DFT results

## laitakarite (Bi4Se3) in R-3m, +1% biaxial strain in the (0001) plane
HISS results
theoretical band-gap energy: 0.00 eV

## SnZnS₂ in #160
LDA (VWN) results
theoretical band-gap energy: 0.94 eV

## Hf₂AgIn in #123
HISS results
theoretical band-gap energy: 0.00 eV

## CaMgPd₂Al₂ in #164
HISS results
theoretical band-gap energy: 0.00 eV

## Hg4Be3Se2Te5 in R3m
PBE0+SOC results
theoretical band-gap energy: 0.64 eV

## K₂HgSiS₃Se in #8
RS-DDH results
theoretical band-gap energy: 2.44 eV

## Hg₇S₂Se₂Te₃ in #12
r²SCAN+SOC results
theoretical band-gap energy: 0.00 eV

## Si₄C₃Ge in #215, -3% biaxial strain in the (001) plane
MS-PBEl results
theoretical band-gap energy: 0.00 eV

## PbHg₃S₂Te₂ in #160
r²SCAN+rVV10 results
theoretical band-gap energy: 0.00 eV

## CdY4Se7 in Cm, on the lattice of MgY4Se7
DFT (PBEsol) results
theoretical band-gap energy: 0.67 eV

## Al₄TeSeS₂Br₄ in #1
HSE06+D3 results
theoretical band-gap energy: 3.99 eV

## anti-CdI2-type dititanium oxide in #164, +2% uniaxial strain along [1-100], other dimensions held
PBEsol+DMFT results
theoretical band-gap energy: 0.00 eV

## 2H-CuAlO2 in P63/mmc, at 8 GPa
hybrid DFT (HSE06) results
theoretical band-gap energy: 3.70 eV

## CsRbNaP in #186
evGW0@r²SCAN results
theoretical band-gap energy: 1.07 eV

## Cd₂GeSiAs₃P in #1
hybrid DFT (HSE06) results
theoretical band-gap energy: 1.26 eV

## HfMoN in #129
WC results
theoretical band-gap energy: 0.00 eV

## B₂PAs in #115, +3% shear strain between [100] and [001]
Hartree-Fock results
theoretical band-gap energy: 7.26 eV

## YClIBr in #5
rVV10 results
theoretical band-gap energy: 2.81 eV

## calcium sulfide in #194, +1% uniaxial strain along [11-20], other dimensions held
DD-PBE0 results
theoretical band-gap energy: 4.00 eV
experiment: unstrained CaS (Fm-3m): band gap 4.41 eV

## Li2YLuS4 in I-4m2
hybrid DFT (HSE06) results
theoretical band-gap energy: 2.95 eV

## SrTi2N3 in Immm
DFT (LDA) results
theoretical band-gap energy: 0.00 eV

## 10H-SiC in P3m1, at 4 GPa
HSEsol results
theoretical band-gap energy: 2.85 eV
experiment: SiC (α (wurtzite), P63mc) at ambient pressure: band gap 3.3 eV (indirect)

## BaCu₂GeSe₄ in #23, +1.5% biaxial strain in the (001) plane
r²SCAN+rVV10 results
theoretical band-gap energy: 0.36 eV
experiment: unstrained BaCu2GeSe4 (trigonal, P31): band gap 1.88 eV (single crystal)

## chalcopyrite copper indium telluride
HISS results
theoretical band-gap energy: 1.31 eV
experiment: band gap 0.95 eV

## ScInSe₂ in #194, -1% biaxial strain in the (0001) plane
DFT (PBEsol) results
theoretical band-gap energy: 0.00 eV

## LaAuO₂ in #166
hybrid DFT (HSE06) results
theoretical band-gap energy: 3.76 eV

## CsInC₂S₆ in #148
TASK results
theoretical band-gap energy: 1.27 eV

## TiPt₃ in #139
WC results
theoretical band-gap energy: 0.00 eV

## FrKF2 in R-3m, -2.4% biaxial strain in the (0001) plane
hybrid DFT (HSE06) results
theoretical band-gap energy: 6.99 eV

## TlSbF₄ in #5, on the lattice of TlAsF4
r²SCANh results
theoretical band-gap energy: 4.84 eV

## In₂Ga₂AsP₂Sb in #3, +2% biaxial strain in the (100) plane
HISS results
theoretical band-gap energy: 0.77 eV

## LuAgF₄ in #123
hybrid DFT (HSE06) results
theoretical band-gap energy: 4.60 eV